Simulation summary

At the DFT (PBE) level, HgZn2Se3 [Immm, #71] (remark: doubtful: it includes the strain energy of another functional's geometry) shows an enthalpy of formation of -0.24 eV atom⁻¹.

At the DFT (PBEsol) level, zirconium dodecaboride [Fm-3m, #225] shows an enthalpy of formation of -0.23 eV atom⁻¹.

At the SevenNet-l3i5 (machine-learned potential) level, Y2GeSiO7 [Cm, #8] shows an enthalpy of formation of -2.91 eV atom⁻¹.

At the PBE+U level, Gd3Cu4Ga4 [Cm, #8] shows an enthalpy of formation of -0.37 eV atom⁻¹.

At the SCAN level, CuFe [P-6m2, #187] (remark: doubtful: it includes the strain energy of another functional's geometry) shows an enthalpy of formation of 0.14 eV atom⁻¹. When CuFe (alloy, Fm-3m) is measured, the formation enthalpy is 25.99 kJ/mol (DSC heat of decomposition into Fe and Cu).

At the DFT (PBE) level, Hf5CN4 [R-3m, #166] shows an enthalpy of formation of -1.63 eV atom⁻¹.

According to TPSS, β-trisilicon tetranitride [P63/m, #176] (remark: doubtful: it includes the strain energy of another functional's geometry) has an enthalpy of formation of -1.17 eV atom⁻¹. As measured, it has a formation enthalpy of -828 kJ/mol (powder, 298.15 K, fluorine combustion calorimetry).

At the DFT (PBE) level, Mn2Fe3Co3 [Pmm2] (remark: doubtful: it includes the strain energy of another functional's geometry) shows an enthalpy of formation of 0.08 eV atom⁻¹.

At the DFT (PBEsol) level, SrInBi [P63/mmc, #194] (remark: doubtful: it includes the strain energy of another functional's geometry) shows an enthalpy of formation of -0.47 eV atom⁻¹.

At the PBEsol+SOC level, Mg4As2Se [P-6m2] shows an enthalpy of formation of -0.58 eV atom⁻¹.

At the PBE+D3(BJ) level, TaSnSe4 [P-3m1, #164] shows an enthalpy of formation of -0.52 eV atom⁻¹.

According to DFT (r2SCAN), Ta3MoO6 [R3] (remark: doubtful: it includes the strain energy of another functional's geometry) has an enthalpy of formation of -2.19 eV atom⁻¹.

According to PBE+D2, KSr2AsBr2 [P-6m2, #187] has an enthalpy of formation of -1.72 eV atom⁻¹.

According to DFT (PBE), LaLuAl2O6 [P-3m1, #164] has an enthalpy of formation of -3.07 eV atom⁻¹.

At the MACE-MPA-0 (machine-learned potential) level, TiSnNbS6 [Cm] (remark: doubtful: it includes the strain energy of another functional's geometry) shows an enthalpy of formation of -0.82 eV atom⁻¹.

According to MACE-MPA-0 (machine-learned potential), Ge2InSb3Se8 [C222, #21] has an enthalpy of formation of -0.20 eV atom⁻¹.